At the MACE-MPA-0 (machine-learned potential) level, ordered HgSn0.5Ge0.5P2 (I-4) (remark: without LO-TO splitting) shows a highest-frequency Γ mode without LO–TO splitting of 314 cm-1.
According to PBEsol, Zr2InN (P63/mmc) (biaxially strained by +1.5% in the (0001) plane) has an electronic density of states near the Fermi level (within about 0.2 eV) of 0.435 states/eV per atom, an E(ε) − E(0) of 5.379 meV/atom and an average of the two in-plane principal stresses (tension taken as positive) of 3.389 GPa.
According to PBEsol, ordered Li0.5K1.5S (P-4m2) has a calculated E_gap of 2.32 eV.
At the HSE06 level, CsAuMnTe2 (Cmme) (constrained to the CsAuHgTe2 lattice) shows a calculated E_gap of 1.98 eV.
According to r2SCAN, Sc2PC (R-3m) (constrained to the Sc2PO lattice) has a bulk resistivity at room temperature of 14.0 μΩ cm.
At the r2SCAN+D3(BJ)-ATM level, FrTl2NbSe2S2 (Fmm2) shows a formation energy from the elements of -0.98 eV/atom.
According to PET-OMat-S (machine-learned potential), V4Mo2N3 (C2) has a lowest zone-center optical phonon frequency (negative if imaginary) of 162.3 cm-1.
According to HSE06, AgB (P-3m1) has a calculated E_gap of 0.00 eV.
At the r2SCAN level, Au3Ag (Cmmm) shows an EPC constant λ of 0.205 and a conduction-electron mean free path at 300 K of 30.38 nm.
According to r2SCAN, AuAlS2 (R-3m) has a maximum zone-centre phonon frequency ω_max of the modelled cell of 468.7 cm-1.
At the r2SCANh level, HfSSe (P-3m1) shows a calculated E_gap of 1.53 eV.
According to HISS, orthorhombic magnesium silicon nitride (Pna21) has a calculated direct band gap of 6.954 eV. Measurements on MgSiN2 (Pna21) find a smallest direct gap of 6.35 eV (film, optical transmittance).